Ba<sub>2</sub>PtTiO<sub>6</sub> in Fm-3m / r2SCAN / nearest neighbours (Ti–O): 1.98 Å / nearest neighbours (Pt–O): 2.03 Å / nearest neighbours (Ba–O): 2.83 Å
PtTe<sub>2</sub> in R-3m / r2SCAN+rVV10 / unscreened plasma energy of free electrons: 2.68 eV / least unscreened plasma energy over polarisations: 2.63 eV / lowest plasmon: 18.66 eV / interband onset: 0.35 eV / sunlight absorbed by an opaque piece: 52 % / daylight through a 10 nm film: 21 %; vs experiment: PtTe2 (P-3m1): plasma energy 3.43 eV (in the basal plane, at 10 K, from infrared reflectivity, on a single crystal)
Ti<sub>4</sub>GaAsN<sub>2</sub> in P-6m2 / r2SCAN / elastic constant (C11): 292 GPa / elastic constant (C12): 98.9 GPa / elastic constant (C13): 114 GPa / elastic constant (C33): 326 GPa / elastic constant (C44): 138 GPa
HfZr<sub>2</sub>Ga in P4/mmm / r2SCAN / volume: 20 Å³/atom